DFT results

PBEsol run on Co6PtPd (space group P4/mmm), +3.6% uniaxial strain along [110] finished: unit-cell parameter a = 3.667 Å, unit-cell edge length c = 7.034 Å, density = 11.51 g/cm³, average nearest-neighbour interatomic distance = 2.538 Å, d_min(Pt–first shell) = 2.545 Å, d_max from Pt to its first coordination shell = 2.637 Å
r2SCAN run on NbSi (space group Cmmm) finished: unit-cell parameter a = 3.559 Å, cell parameter along the b axis = 4.681 Å, unit-cell edge length c = 3.764 Å, density = 6.407 g/cm³, average nearest-neighbour interatomic distance = 2.590 Å
HSE06 run on Al5GaInP7 (space group R3m) finished: unit-cell parameter a = 3.912 Å, unit-cell edge length c = 67.17 Å, density = 3.001 g/cm³, average nearest-neighbour interatomic distance = 2.377 Å, d_min(P–first shell) = 2.353 Å, d_max from P to its first coordination shell = 2.547 Å
r2SCAN+D3(BJ) run on C8H9NSe (space group P-1), at 1 GPa finished: unit-cell parameter a = 6.129 Å, cell parameter along the b axis = 7.914 Å, unit-cell edge length c = 8.069 Å, density = 1.831 g/cm³, average nearest-neighbour interatomic distance = 1.149 Å, d_min(C–first shell) = 1.081 Å
r2SCAN run on BrHOSr (space group C2/m) finished: unit-cell parameter a = 11.07 Å, cell parameter along the b axis = 4.303 Å, unit-cell edge length c = 7.292 Å, density = 3.688 g/cm³, average nearest-neighbour interatomic distance = 1.835 Å, lattice angle β of the conventional cell = 106.9 deg
HSE06+D3 run on AlClSe (space group Pmmn), P = 1 GPa finished: unit-cell parameter a = 3.455 Å, cell parameter along the b axis = 5.116 Å, unit-cell edge length c = 7.159 Å, density = 3.712 g/cm³, average nearest-neighbour interatomic distance = 2.391 Å, d_min(Cl–first shell) = 2.349 Å [expt.: AlClSe (monoclinic, P21/m) at ambient pressure: density 2.43 g/cm³]
HSE06 run on Ba3MoO9Y2 (space group P-3m1) finished: unit-cell parameter a = 6.019 Å, unit-cell edge length c = 7.342 Å, density = 5.981 g/cm³, average nearest-neighbour interatomic distance = 2.194 Å
r2SCAN run on BaCu2Si (space group R3m) finished: unit-cell parameter a = 4.150 Å, unit-cell edge length c = 17.40 Å, density = 5.614 g/cm³, average nearest-neighbour interatomic distance = 2.607 Å
PBEsol run on Ni2ReRh5 (space group I4/mmm), P = 4 GPa finished: unit-cell parameter a = 3.769 Å, unit-cell edge length c = 14.34 Å, density = 13.34 g/cm³, average nearest-neighbour interatomic distance = 2.567 Å, d_min(Re–first shell) = 2.632 Å, d_max from Re to its first coordination shell = 2.665 Å
PBEsol run on Al3Co4GaHg4Rh4 (space group P-43m), P = 1.5 GPa finished: unit-cell parameter a = 6.088 Å, density = 11.78 g/cm³, average nearest-neighbour interatomic distance = 2.633 Å, d_min(Rh–first shell) = 2.635 Å, d_max from Rh to its first coordination shell = 2.638 Å, volume change = -0.797 %
PBEsol run on Ag2FeS4Sn (space group Fmm2), under biaxial strain of -1% in the (001) plane finished: unit-cell parameter a = 7.681 Å, cell parameter along the b axis = 7.682 Å, unit-cell edge length c = 11.75 Å, density = 4.968 g/cm³, average nearest-neighbour interatomic distance = 2.332 Å, d_min(Fe–first shell) = 2.242 Å [expt.: unstrained Ag2FeS4Sn (hocartite, I-42m): density 4.77 g/cm³ (calculated for ideal formula, X-ray cell)]
r2SCAN+D3(BJ) run on C22H8S6 (space group P-1) finished: unit-cell parameter a = 3.865 Å, cell parameter along the b axis = 14.16 Å, unit-cell edge length c = 16.53 Å, density = 1.799 g/cm³, average nearest-neighbour interatomic distance = 1.312 Å, d_min(H–first shell) = 1.081 Å [expt.: a = 3.894, b = 14.334, c = 16.551 Å (single crystal, 298 K, single-crystal X-ray diffraction, on the paper's own axes)]